Simulation summary

Calculations on tetragonal O<sub>3</sub>PbTi with r2SCAN yield a density of 7.60 g/cc, a formation energy with respect to competing phases of -27 meV atom⁻¹ and a cohesive energy of 5.75 eV atom⁻¹. Experimentally, it has a density of 7.96 g/cm³.

Calculations on AgKO<sub>14</sub>Sc<sub>2</sub>V<sub>4</sub> (P2<sub>1</sub>) with HSE06 yield a net magnetic moment μ of 0.00 μ_B/atom.

Calculations on α-Al<sub>2</sub>O<sub>3</sub> (R-3c) with PBEsol yield a net magnetic moment μ of 0.00 μ_B/atom.

Calculations on BaGa<sub>4</sub>Se<sub>7</sub> (Pc) with r2SCAN+rVV10, without spin-orbit coupling, over all directions yield an electron band mass of 0.24 m_0.

With r2SCAN, we obtain for As<sub>8</sub>CoRu<sub>3</sub> (P2/m) a net magnetic moment μ of 0.00 μ_B/atom.

Calculations on N<sub>4</sub>Zr<sub>3</sub> (I4/mmm) with r2SCAN yield a density of 5.96 g/cc, a cohesive energy of 6.75 eV atom⁻¹ and a Fermi-level density of states of 0.191 per eV per atom. Measurements on N4Zr3 (phase not stated) find a density of 5.9 g/cm³.

Calculations on Co<sub>2</sub>Sc (P6<sub>3</sub>/mmc) with r2SCAN yield an average formation energy E<sub>f</sub> for a vacancy set of 1.74 eV.

With r2SCAN+rVV10, we obtain for Cu in an interstitial position in InLiS<sub>6</sub>Zr<sub>2</sub> (I4<sub>1</sub>/amd) (remark: may include the filling of a band) a Cu binding energy (one added atom) of 0.22 eV.

With HSE06, we obtain for Al<sub>7</sub>Sb<sub>2</sub>Te<sub>8</sub> (C2) a calculated minimum direct energy gap of 2.50 eV and a calculated band gap with SOC of 2.39 eV.

Calculations on La<sub>2</sub>Mo<sub>3</sub>O<sub>12</sub> (C2/c) with HSE06 yield an E<sub>f</sub> of -2.56 eV atom⁻¹. In the lab, La2Mo3O12 (C2/c) shows a formation enthalpy of -4324 kJ/mol (monoclinic).

With r2SCAN+D4, we obtain for BiRh<sub>2</sub>Te<sub>3</sub> (P-3m1) a mean specific surface energy of the Wulff polyhedron of 0.59 J m-2, a surface area fraction of the dominant form on the equilibrium crystal shape of 50 %, a flatness of the Wulff polyhedron of 2.44, an elongation ratio of the Wulff shape of 1, a Wulff shape sphericity Ψ of 0.81 and a nanoparticle formation energy (size 5 nm) of -0.260 eV atom⁻¹.

With r2SCAN, we obtain for GaPdY<sub>2</sub> (Imma) a net magnetic moment μ of 0.00 μ_B/atom.

With r2SCAN, we obtain for N<sub>14</sub>O<sub>8</sub>Si<sub>15</sub>(100) surface (Pc) (remark: may be polar) a surface energy σ of 2.30 J m-2.

With r2SCAN+rVV10, we obtain for beta-K2Te2 (P63/mmc) a mean atomic volume of 40.6 Å³/atom. Experiment gives it a volume of 42.70 Å³/atom (diffraction).

Calculations on HfK<sub>2</sub>LuNO<sub>3</sub> (Pmn2<sub>1</sub>) with r2SCAN+rVV10 yield a calculated band gap of 3.39 eV.

Calculations on the (023) surface of Mo3NiPt2 (Pmmn) (no spin) with r2SCAN yield a surface energy σ of 2.59 J m-2.

Calculations on AgCsRb (R3m) with r2SCAN+rVV10 (remark: the magnetic order is undecided) yield a net magnetic moment μ of 0.15 μ_B/atom.

Calculations on the (011) surface of W2P (P21/m) with RPBE yield a RPBE E<sub>ads</sub>(N<sub>2</sub>, molecular) of -0.91 eV.

With r2SCAN+D4, we obtain for TaMoSb3S4 (P-1) a density of 6.16 g/cc, a formation energy with respect to competing phases of 54 meV atom⁻¹ and a Fermi-level density of states of 0.28 per eV per atom.

With r2SCAN, we obtain for Ga<sub>3</sub>LiNi<sub>8</sub>O<sub>16</sub> (C2) an E<sub>f</sub> of -1.43 eV atom⁻¹.

Calculations on N<sub>3</sub>ScTi<sub>2</sub>(10-1) surface (C2/m) with r2SCAN yield a vacuum work function of 2.46 eV.

Calculations on ZnS (P63mc) with r2SCAN yield an ionisation energy of a hydrogen-like donor of 39.1 meV, a donor Bohr radius of 21.6 Å and an ε<sub>static</sub> (point-charge screening) of 8.5.

With r2SCAN+rVV10, we obtain for BiAsS3 (Pnma) a mean atomic volume of 24.8 Å³/atom.

Calculations on Rb4Ag13 (R-3m) with r2SCAN+rVV10 yield a density of 6.87 g/cc, a formation energy with respect to competing phases of 100 meV atom⁻¹, a cohesive energy of 2.52 eV atom⁻¹ and a Fermi-level density of states of 0.31 per eV per atom.

With r2SCAN+U, we obtain for CrF<sub>6</sub>NaTl<sub>2</sub> (Fm-3m) an E<sub>f</sub> of -2.68 eV atom⁻¹.

With r2SCAN, we obtain for CaTe (P6<sub>3</sub>/mmc) a modulus of rigidity (G) of 8 GPa and a Young's modulus E of 23 GPa.

With G0W0@r2SCAN (with r2SCAN's spin-orbit coupling added), we obtain for AgInS<sub>2</sub>Se<sub>2</sub>Sn (Imma) a calculated G0W0+SOC direct band gap of 1.19 eV and a calculated direct QP gap minus fundamental QP gap (G_0W_0, SOC included) of 0.08 eV.

Calculations on C<sub>3</sub>S<sub>2</sub> (Cmce) with r2SCAN+rVV10 yield a density of 1.63 g/cc, a formation energy with respect to competing phases of 658 meV atom⁻¹ and a cohesive energy of 5.19 eV atom⁻¹.

Calculations on Mg<sub>3</sub>O<sub>6</sub>W (R3) with r2SCAN yield a mean atomic volume of 10.5 Å³/atom.

With r2SCAN with independent particles and r2SCANh's gap, at long wavelengths, we obtain for Ca8PtGe15O40 (P2) (gap: own, wavelength: 589, thickness: 500) a long-wavelength refractive index (IPA) of 1.89 and a Δn(ω→0) in the IPA of 0.078.

Calculations on HgO<sub>6</sub>V<sub>2</sub> (C2/m) with HSE06 yield a calculated band gap of 3.35 eV.

Calculations on the (21-1) surface of Cs2CaSnI6 (P21/c) with r2SCAN+rVV10 yield a surface energy σ of 0.24 J m-2.